First-principles data

We ran r²SCAN+rVV10 on C15 Pt₂La (space group #227) and found that its net magnetic moment μ is 0.00 μ_B/atom. We ran PBE on cubic Gd₂O₃ and found that its net magnetic moment μ is 0.00 μ_B/atom. When rocksalt YbAs is calculated with r²SCAN-L, the net magnetic moment μ is 0.00 μ_B/atom. When AgTlSe₂ (space group #162) is calculated with revTPSS, the net magnetic moment μ is 0.00 μ_B/atom. We ran revPBE+D3 on V₂NaO₄ (space group #15) (remark: in its own antiferromagnetic order) and found that its net magnetic moment μ is 0.00 μ_B/atom. When Ni₅Pr (space group #191) is calculated with LAK (remark: 4f moments left out), the net magnetic moment μ is 0.38 μ_B/atom. We ran rVV10 on spinel Cr₂CdS₄ (space group #227) and found that its net magnetic moment μ is 0.86 μ_B/atom. Experiment gives it a saturation moment per atom of 0.86 μB (spinel). We ran PBE0 on L12 Pt₃Sc and found that its net magnetic moment μ is 0.06 μ_B/atom. When spinel Cr₂FeO₄ is calculated with PBE, the net magnetic moment μ is 0.14 μ_B/atom. When it is measured, the saturation moment per atom is 0.12 μB (spinel, 4.2 K, at 10 kOe). We ran r²SCANh on Cr₃B₄ (space group #71) (remark: in its own antiferromagnetic order) and found that its net magnetic moment μ is 0.00 μ_B/atom. When Nd3Te4 (space group I-43d) is calculated with rVV10 (remark: 4f moments left out), the net magnetic moment μ is 0.00 μ_B/atom. We ran HSE06+D3 on Heusler MnCo₂Ge and found that its net magnetic moment μ is 1.33 μ_B/atom. Experiment gives it a saturation moment per atom of 1.246 μB (L21 Heusler, 5 K, SQUID magnetometry). When NiTa2O6 (space group P42/mnm) is calculated with PBE (remark: in its own antiferromagnetic order), the net magnetic moment μ is 0.00 μ_B/atom. When double perovskite WCoBa₂O₆ is calculated with RPBE (remark: in its own antiferromagnetic order), the net magnetic moment μ is 0.00 μ_B/atom. Experiment gives it a saturation moment per atom of 0.21 μB (in a saturating field, 1.6 K, pulsed-field magnetization). When SrMn2As2 (space group P-3m1) is calculated with PBE+U (remark: in its own antiferromagnetic order), the net magnetic moment μ is 0.00 μ_B/atom. We ran revPBE+D3 on L21 MnRh₂Ge (remark: in its own antiferromagnetic order) and found that its net magnetic moment μ is 0.00 μ_B/atom. Experiment gives it a saturation moment per atom of 1.155 μB (saturation magnetisation).